{"formula": "InS", "case": "sheet", "xc": "PBE+SOC", "theoretical band gap [eV]": 2.14}
{"formula": "MnP-type NiGe", "xc": "vdW-DF", "density of states within about 0.2 eV of the Fermi level [states/eV per atom]": 0.328}
{"formula": "wurtzite LiF", "xc": "GGA-PBE", "volume [Å³/atom]": 10.6, "measured": "LiF (Fm-3m): volume = 8.17 Å³/atom (diffraction)"}
{"formula": "ZrNiGe₂", "sg": "Pmn2₁, orthorhombic", "case": "biaxially strained by -1% in the (010) plane", "xc": "MACE-MPA-0 (machine-learned potential)", "energy relative to the unstrained cell [meV/atom]": 1.621, "mean in-plane stress, positive in tension [GPa]": -1.600}
{"formula": "HgNSe₃", "sg": "C2/m, monoclinic", "xc": "SevenNet-l3i5 (machine-learned potential)", "remark": "doubtful: it includes the strain energy of another functional's geometry", "formation energy [eV/atom]": 0.44}
{"formula": "HfTi₂VO₈", "sg": "Cmmm, orthorhombic", "xc": "CHGNet 0.3.0 (machine-learned potential)", "lowest optical phonon at the zone centre (negative if imaginary) [cm⁻¹]": -262.8}
{"formula": "ScGa₃Al₂N₆", "sg": "P3m1, trigonal", "case": "at 2 GPa", "xc": "GGA-PBE", "lattice constant a [Å]": 3.217, "lattice constant c [Å]": 15.67, "density [g/cm³]": 4.636, "mean distance to the nearest neighbour [Å]": 1.943, "shortest distance from Ga to its first shell of neighbours [Å]": 1.957, "longest distance from Ga to its first shell of neighbours [Å]": 1.982}
{"formula": "ordered W₀.₂₅Mo₀.₇₅", "sg": "Cmmm, orthorhombic", "case": "-4.5% uniaxial deformation along [010]", "xc": "EAM (force field)", "energy relative to the unstrained cell [meV/atom]": 34.18, "uniaxial stress, positive in tension [GPa]": -15.15}
{"formula": "MnBi₂Te₄", "case": "2D form, +6% equibiaxial in-plane strain", "xc": "rSCAN", "electron affinity [eV]": 4.71}
{"formula": "Mo₃Ga", "sg": "Cmmm, orthorhombic", "xc": "r²SCAN", "theoretical band gap [eV]": 0.00, "measured": "Mo3Ga (A15, Pm-3n): band gap = 0 eV (a metal, no gap)"}
{"formula": "W₂SeO₉", "sg": "P4/mmm, tetragonal", "case": "at 4.5 GPa", "xc": "GGA-PBE", "remark": "doubtful", "density of states within about 0.4 eV of the Fermi level [states/eV per atom]": 0.286}
{"formula": "Cu₅NiSn₂", "sg": "Pm, monoclinic", "case": "+0.8% uniaxial deformation along [001]", "xc": "GGA-PBEsol", "volume [Å³/atom]": 13.6}
{"formula": "wurtzite ZnS", "xc": "PBE+D3", "theoretical band gap [eV]": 2.22, "measured": "band gap = 3.91 eV (2H, 2 K, gap at Gamma)"}
{"formula": "ordered W₀.₂₅Mo₀.₇₅S₁.₇₅Se₀.₂₅", "sg": "P3m1, trigonal", "case": "biaxially strained by +1% in the (0001) plane", "xc": "vdW-DF-C09", "hole mass (harmonic mean over directions) [m_e]": 0.798}
{"formula": "Nb₂O₅", "sg": "Pmmn, orthorhombic", "xc": "GGA-PBE", "theoretical band gap [eV]": 2.06, "measured": "Nb2O5 (phase not stated): band gap = 3.49 eV"}
{"formula": "CuSn4", "sg": "Ccce", "case": "-3% uniaxial strain along [010]", "xc": "WC", "remark": "doubtful", "density of states within about 0.2 eV of the Fermi level [states/eV per atom]": 0.466}
{"formula": "ordered K₀.₅Li₀.₅NbO₃", "sg": "C2, monoclinic", "case": "ε_biax = +2.4% in the (001) plane, all other strains zero", "xc": "r²SCAN", "remark": "doubtful", "mean electron effective mass [m_e]": 2.64}
{"formula": "ordered Ga₀.₇₅Al₀.₂₅N", "sg": "Cm, monoclinic", "case": "ε_biax = +2% in the (001) plane, all other strains zero", "xc": "GGA-PBE", "theoretical band gap [eV]": 1.90, "measured": "Ga0.75Al0.25N (alloy, P63mc): band gap = 3.95 eV (film, 106 nm, 300 K, spectroscopic ellipsometry)"}
{"formula": "demicheleite-(Cl) (BiSCl)", "sg": "Pnma", "case": "at 3 GPa", "xc": "r2SCAN+D3(BJ)", "longest distance from S to its first shell of neighbours [Å]": 2.678, "change in volume [%]": -8.196}
{"formula": "ordered Zr₀.₅Ti₀.₅O", "sg": "P6̄, hexagonal", "xc": "GGA-PBE", "density of states within about 0.4 eV of the Fermi level [states/eV per atom]": 0.175}
{"formula": "SrAgPO₄", "sg": "Cmcm, orthorhombic", "xc": "GGA-PBEsol", "theoretical band gap [eV]": 1.88}
{"formula": "FePtNi", "sg": "P3m1", "case": "+2% biaxial strain in the (0001) plane", "xc": "EAM (force field)", "energy relative to the unstrained cell [meV/atom]": 9.183, "mean in-plane stress, positive in tension [GPa]": 5.845}
{"formula": "CaTiCd4Sb4", "sg": "P2/m", "case": "-1.2% uniaxial strain along [010]", "xc": "GGA-PBEsol", "volume [Å³/atom]": 25.9}
{"formula": "Hf2ZrNb2N5", "sg": "R-3m", "case": "-2% biaxial strain in the (0001) plane", "xc": "GGA-PBE", "strain normal to the (0001) plane [%]": 1.800}
{"formula": "hexagonal CsMgCl₃", "case": "biaxially strained by -0.5% in the (0001) plane", "xc": "GGA-PBE", "energy relative to the unstrained cell [meV/atom]": 0.266, "mean in-plane stress, positive in tension [GPa]": -0.155}
{"formula": "SnSi3O8", "sg": "P-4", "xc": "optB86b-vdW", "remark": "doubtful: it includes the strain energy of another functional's geometry", "formation energy [eV/atom]": -2.52}
{"formula": "In₃GaAl₂Sb₆", "sg": "Cm, monoclinic", "xc": "SevenNet-l3i5+D3(BJ) (machine-learned potential)", "volume [Å³/atom]": 31.8}
{"formula": "Pt₃Ir₅Si₈", "sg": "Cm, monoclinic", "case": "in the unit cell of Pt₃Ni₅Si₈", "xc": "GGA-PBE", "theoretical band gap [eV]": 0.00}
{"formula": "NaBeSb", "sg": "P6₃/mmc, hexagonal", "case": "biaxially strained by -1.6% in the (0001) plane", "xc": "GGA-PBEsol", "volume [Å³/atom]": 22.1, "measured": "unstrained NaBeSb (P63/mmc): volume = 23.10 Å³/atom (diffraction)"}
{"formula": "MgSn₅O₆", "sg": "P4mm, tetragonal", "xc": "r2SCAN+rVV10", "mean electron effective mass [m_e]": 0.37}
{"formula": "ordered W₀.₇₅Mo₀.₂₅O₃", "sg": "Pmm2, orthorhombic", "case": "+1.6% uniaxial deformation along [010]", "xc": "GGA-PBE", "remark": "doubtful", "mean electron effective mass [m_e]": 0.24}
{"formula": "fluorite-type CoSi₂", "case": "-1% uniaxial deformation along [111]", "xc": "SevenNet-0 (machine-learned potential)", "remark": "without LO-TO splitting", "highest zone-center phonon frequency [cm-1]": 321}